GePb5Sn2 (#156), uniaxial strain ε = -0.75% along [0001] / PBEsol / electronic density of states near the Fermi level (within about 0.4 eV) 0.303 states/eV per atom / E_strained − E_unstrained 0.142 meV/atom / applied uniaxial stress (σ > 0 for tension) -0.336 GPa
manganese (Mn) (#213) / PBEsol / electronic density of states near the Fermi level (within about 0.4 eV) 1.475 states/eV per atom
Sr5Si3 (I4/mcm), +1.5% biaxial strain in the (001) plane, other dimensions held / PBE (remark: doubtful) / electronic density of states near the Fermi level (within about 0.4 eV) 0.485 states/eV per atom
Cu8SbAs3 (Amm2) / r2SCAN / electronic density of states near the Fermi level (within about 0.4 eV) 0.302 states/eV per atom
Hf5Si3 (#193) / optB86b-vdW (remark: doubtful: the average over energy may be far from the value at the Fermi level itself, and can even change the other way) / electronic density of states near the Fermi level (within about 0.4 eV) 0.481 states/eV per atom
Si4TaW (#67) / PBE / electronic density of states near the Fermi level (within about 0.4 eV) 0.234 states/eV per atom
Hf3Si5Ti2Zr2 (#5) / RPBE / electronic density of states near the Fermi level (within about 0.4 eV) 0.699 states/eV per atom
Ba2O8Ti3Y (#123), +1.5% shear deformation between [001] and [100] / PBE / electronic density of states near the Fermi level (within about 0.4 eV) 0.320 states/eV per atom / E_strained − E_unstrained 0.698 meV/atom / τ_shear 1.140 GPa
C2HfTa (#8), -1% isotropic strain within the (001) plane / PBE / electronic density of states near the Fermi level (within about 0.4 eV) 0.257 states/eV per atom / E_strained − E_unstrained 4.935 meV/atom / mean in-plane stress (negative in compression) -6.778 GPa
Pb3Ge13 (P3m1), +0.75% shear strain between [1-100] and [0001] / PBE / electronic density of states near the Fermi level (within about 0.4 eV) 0.182 states/eV per atom / E_strained − E_unstrained 0.107 meV/atom / τ_shear 0.170 GPa
Al6Cu2NiRu3 (#65), uniaxial strain ε = -3.6% along [010] / rev-vdW-DF2 / electronic density of states near the Fermi level (within about 0.4 eV) 0.310 states/eV per atom
AlMo2N6Zr3 (#156) / PBEsol / electronic density of states near the Fermi level (within about 0.4 eV) 0.354 states/eV per atom
NbO8TaW2 (#6) / PBEsol / electronic density of states near the Fermi level (within about 0.4 eV) 0.395 states/eV per atom
spinel Fe2GeO4 / r2SCAN / electronic density of states near the Fermi level (within about 0.4 eV) 0.356 states/eV per atom / spin polarization near the Fermi level -98.52 % / largest on-site spin moment 3.463 Bohr magnetons [observed: ordered moment = 4.05 μB (for Fe, the largest amplitude of a modulated moment, at 1.8 K, by neutron diffraction, on a powder)]
C2TaTi (#227) / RPBE / electronic density of states near the Fermi level (within about 0.4 eV) 0.288 states/eV per atom
N6TaW5 (#6), +1.6% isotropic strain within the (001) plane / SCAN / electronic density of states near the Fermi level (within about 0.4 eV) 0.447 states/eV per atom
titanium(III) phosphate (TiPO4) (#63), +0.5% isotropic strain within the (010) plane / PBEsol (remark: doubtful) / electronic density of states near the Fermi level (within about 0.4 eV) 0.272 states/eV per atom
Se4TaTe4W3 (#156) / LDA / electronic density of states near the Fermi level (within about 0.4 eV) 0.219 states/eV per atom
GaS8W4 (#216) / GFN1-xTB (tight binding) (remark: doubtful: the average over energy may be far from the value at the Fermi level itself, and can even change the other way) / electronic density of states near the Fermi level (within about 0.4 eV) 0.392 states/eV per atom
N7NbTi4Zr2 (#166), at p = 3 GPa / PBE / electronic density of states near the Fermi level (within about 0.4 eV) 0.405 states/eV per atom
Cu2FeSb2W (#99), +4.5% [110] uniaxial strain, lateral dimensions fixed / PBE (remark: doubtful: the average over energy may be far from the value at the Fermi level itself, and can even change the other way) / electronic density of states near the Fermi level (within about 0.4 eV) 0.725 states/eV per atom
Al7CoTi4 (#44), -1.5% isotropic strain within the (001) plane / PBE / electronic density of states near the Fermi level (within about 0.4 eV) 0.599 states/eV per atom / E_strained − E_unstrained 5.020 meV/atom / mean in-plane stress (negative in compression) -3.675 GPa
CoNiRu2Si8 (#12) / LDA / electronic density of states near the Fermi level (within about 0.4 eV) 0.242 states/eV per atom
Al8Cu3Rh (#5) / PBEsol / electronic density of states near the Fermi level (within about 0.4 eV) 0.360 states/eV per atom